crystal; space group; system; theory; remark; maximum zone-center phonon frequency (no LO-TO splitting) [cm^-1]; experiment
Ba₂GaNbO₆; P4/mmm, No. 123; under uniaxial strain of -0.8% in the [100] direction; MACE-MPA-0 (machine-learned potential); without LO-TO splitting; 649; -
Al₂GaLuO₆; P4/mmm, No. 123; -; PBEsol; without LO-TO splitting; 842; -
GeNbTa; I4/mmm, No. 139; -; PET-OMat-S (machine-learned potential); without LO-TO splitting; 243; -
B₄Co₂Fe; Immm, No. 71; -; PET-OMat-S (machine-learned potential); without LO-TO splitting; 907; -
HgMgP₄Pb₂; I4̄, No. 82; -; PBEsol; without LO-TO splitting; 354; -
Ti4MoSe8; C2/m; -; PET-OMat-S (machine-learned potential); without LO-TO splitting; 307; -
Sn2Hg3Se2Te3; Imm2; -; PET-OMAD-S (machine-learned potential); without LO-TO splitting; 138; -
BaSrSn2Br12; R-3m; -; SevenNet-0 (machine-learned potential); "doubtful: it relaxed to a cell whose proportions differ from the given one's by over 8%; without LO-TO splitting"; 200; -
Cd₃Pb₃SSe₅; P3m1, No. 156; -; PET-OMat-S (machine-learned potential); without LO-TO splitting; 211; -
AlNbPt₂; Fm3̄m, No. 225; -; PET-OMAD-S (machine-learned potential); without LO-TO splitting; 240; -
Hf₆NO; R3̄, No. 148; -; PBEsol; without LO-TO splitting; 542; -
CdBr2; -; sheet, +1% uniaxial strain in its plane, at right angles to a shortest lattice vector; MACE-MPA-0+D3(BJ) (machine-learned potential); without LO-TO splitting; 174; -
CdMg₇S₅Se₃; P3m1, No. 156; -; SevenNet-0 (machine-learned potential); without LO-TO splitting; 345; -
AlAsInP; Pmm2, No. 25; P = 1.5 GPa; PBEsol; without LO-TO splitting; 413; -
rock-salt barium monosulfide; -; +1.6% equibiaxial strain in (111); PBEsol; without LO-TO splitting; 142; unstrained BaS (Fm-3m): highest zone-centre phonon = 150 cm⁻¹ (infrared reflection TO mode)
beta-indium(II) selenide; -; under uniaxial strain of +2% in the [0001] direction; LDA; without LO-TO splitting; 236; unstrained InSe (P63/mmc): highest zone-centre phonon = 227 cm⁻¹ (micro-Raman at room temperature)
Ga₃MgMn₄; R3̄m, No. 166; -; PET-OMat-S (machine-learned potential); without LO-TO splitting; 312; -
Ge₂SiTi₆; P6̄2m, No. 189; -; PET-MAD-S 1.6 (machine-learned potential); without LO-TO splitting; 454; -
GeSn3O8; P2/m; -; PBEsol; without LO-TO splitting; 756; -
Cu₂O₂Pb; I4₁/amd, No. 141; -; MACE-MPA-0 (machine-learned potential); without LO-TO splitting; 574; -
Cl₅MnRb₃; I4/mcm, No. 140; -; HISS; without LO-TO splitting; 316; -
Al₄As₅In₂Sb; P3m1, No. 156; -; PET-OMAD-S (machine-learned potential); without LO-TO splitting; 359; -
W4RuRhAl6; P-3m1; -; PET-OMat-S (machine-learned potential); without LO-TO splitting; 571; -
Nb3SnC; Cmcm; -; PET-OMat-S (machine-learned potential); without LO-TO splitting; 616; -
GaInNa₂Se₄; Amm2, No. 38; -; PBEsol; without LO-TO splitting; 256; -
Hf₂MnSe₄; C2/m, No. 12; -; SevenNet-l3i5 (machine-learned potential); without LO-TO splitting; 208; -
AsGe₂Mg₂P₃; C2, No. 5; -; PET-MAD-S 1.6 (machine-learned potential); without LO-TO splitting; 373; -
Al₃PdY₄; Pmm2, No. 25; -; PET-OMat-S (machine-learned potential); without LO-TO splitting; 321; -
Al₃BInP₅; R3m, No. 160; -; PET-MAD-S 1.6 (machine-learned potential); without LO-TO splitting; 702; -
AlAsSiS; P3m1; -; PET-OMAD-S+D3(BJ) (machine-learned potential); "doubtful: it relaxed to a cell whose proportions differ from the given one's by over 8%; without LO-TO splitting"; 499; -
AlIn₄P₄Sb; R3m, No. 160; -; GFN1-xTB (tight binding); without LO-TO splitting; 372; -
CoFeTa₁₀; I4/mmm, No. 139; -; SevenNet-0 (machine-learned potential); without LO-TO splitting; 155; -